Computed values

| crystal | space group | system | method | remark | result | expt. |
|---|---|---|---|---|---|---|
| SnGeBi2Sb2Te8 | #3 | - | RPBE | doubtful: it includes the strain energy of another functional's geometry | excess enthalpy over a mechanical mixture of P2 GeBiSbTe4 and P2 SnBiSbTe4 3.050 meV per atom | - |
| Cu2Sb-type MnAlGe | P4/nmm | (001) surface, 17.5 Å film | GGA-PBEsol | doubtful | spin polarisation near the Fermi level -23.66 % | - |
| La3Te2S | #139 | - | r²SCAN+D3(BJ)-ATM | - | bulk modulus K 63 GPa | - |
| ZrSnS2Se2 | - | chlorine atom occupying a selenium lattice site (Cl_Se) in a sheet, 8.33% Cl substitution | GGA-PBE | - | DOS near E_F (about ±0.4 eV) 0.132 states/eV per atom | - |
| Co2Sb (100) | #129 | 5.6 Å thick | LDA | doubtful: it includes the strain energy of another functional's geometry | surface formation energy 1.93 J/m^2 | - |
| W3MoO12 | #75 | neutral vacancy on the oxygen sublattice (V_O) (site 5 of 6), 32-atom host supercell | GGA-PBEsol | - | calculated largest gap near E_F 0.816 eV; calculated energy gap between occupied and unoccupied states 0.000 eV | - |
| RuCuAl | #216 | - | GGA-PBEsol | - | heat of formation 0.25 eV per atom | - |
| HfTi3O8 | P2 | Nb substituting for Ti (site 2 of 3), 1 in 6 | r²SCAN | - | total spin magnetic moment of the cell 1 Bohr magnetons; maximum site-projected spin moment 0.318 Bohr magnetons | - |
| Ta2O5 (010) | #65 | 19.5 Å thick | GGA-PBE | - | E_vac − E_CBM 4.83 eV | Ta2O5 (phase not stated): electron affinity = 3.3 eV |
| HfTiO4 | I-4m2 | - | GGA-PBE | - | heat of formation -3.30 eV per atom | HfTiO4 (orthorhombic alpha-PbO2 type, disordered, Pbcn): formation enthalpy = -2034 kJ/mol (powder, 298 K, oxide-melt solution calorimetry with tabulated oxide enthalpies) |
| Pb5S4Te (010) | #12 | 4.3 Å thick | GGA-PBE | - | surface formation energy 0.15 J/m^2 | - |
| cubic perovskite KMgF3 | - | neutral vacancy on the magnesium sublattice (V_Mg), relative to the pure elements, supercell of 40 atoms | LDA | - | E_form 13.53 eV | - |
| 3R-MoSSe | R3m | sheet, 4 layers | SCAN | doubtful | E_vac − E_CBM 3.68 eV | - |
| Y2ScInN4 | R-3m | (11-20) surface, 5.0 Å film | LDA | - | E_vac − E_CBM 3.29 eV | - |
| HgMg4Te5 | I-4 | (100) surface, 5.1 Å film | r²SCAN | - | ionization potential 5.85 eV | - |
| monoclinic InGaO3 (100) | - | 6.5 Å thick | HSE06@PBE | - | E_vac − E_CBM 4.68 eV | - |
| 4H-GaSe | - | - | PBE0@PBE | - | calculated energy gap 2.35 eV | GaSe (P63mc): band gap = 3.5 eV (film, 1 layer, 77 K, scanning tunnelling spectroscopy) |
| NiIrGe (001) | #129 | 6.1 Å thick | GGA-PBE | - | vacuum work function 4.83 eV | - |
| Sc3AlN4 | #47 | - | MACE-MPA-0 (machine-learned potential) | - | polycrystalline shear modulus in the Voigt-Reuss-Hill approximation 148.0 GPa; E_Hill 360.9 GPa | - |
| wurtzite AlN (10-10) | #186 | 13.5 Å thick | GGA-PBEsol | - | ionization potential 5.71 eV | AlN (P63mc): ionisation energy = 9.5 eV (air-exposed epitaxial film, unchanged after sputter and anneal, synchrotron ARUPS) |
| Sn2AsPCl2 | #6 | ultrathin sheet, 3 ML | r²SCAN+D3(BJ) | - | nearest-neighbor distance averaged over all atoms 2.406 Å; distance between the outermost atomic planes 16.58 Å; mean layer spacing 6.524 Å | - |
| Ga3Al2P2As3 (100) | #44 | 6.0 Å thick | GGA-PBE | - | nearest-neighbor distance averaged over all atoms 2.403 Å; separation of the film's two opposite outermost atomic planes 4.512 Å; minimum distance between any two atoms 2.341 Å | - |
| In8Te2Se5S | Pm | sheet, 1 layer | PBEsol+D3(BJ) | - | E_vac − E_CBM 4.30 eV | - |
| layered LiTiO2 | R-3m | neutral O vacancy, 28-atom cell | AM05 | - | DOS near E_F (about ±0.4 eV) 0.385 states/eV per atom | - |
| orthorhombic TiNiSi | Pnma | (100) surface, 6.2 Å film | GGA-PBE | - | surface formation energy 2.61 J/m^2 | - |
| In2GaSb2As (010) | #8 | 9.0 Å thick | HSEsol | - | calculated smallest valence-to-conduction band gap at the same k-point 1.343 eV | - |
| Tl3Br2I (11-20) | #187 | 9.1 Å thick | r²SCAN | - | ionization potential 5.32 eV | - |
| rock-salt SrSe (110) | - | 15.4 Å thick | HSE06@PBE | - | E_vac − E_CBM 1.96 eV | SrSe (Fm-3m): electron affinity = 1.77 eV (temperature dependence of conductivity and thermionic emission) |
| In2AlGaP3As | Pm | - | GGA-PBE | - | excess enthalpy over a mechanical mixture of R3m In2Ga2P3As and R3m In2Al2P3As 1.065 meV per atom | - |
| NiCu2 | #225 | cobalt atom occupying a nickel lattice site (Co_Ni), 1-in-8 replacement | r²SCAN | doubtful | energy of substitution 0.40 eV | - |
| Mg2ZrTiS6 | #146 | - | GGA-PBE | - | lattice parameter a 6.356 Å; c-axis length 17.47 Å | - |
| alpha-quartz GeO2 | - | aluminum atom occupying a germanium lattice site (Al_Ge), 11.1% Al substitution | optB88-vdW | - | total spin magnetic moment of the cell 1 Bohr magnetons; maximum site-projected spin moment 0.197 Bohr magnetons | - |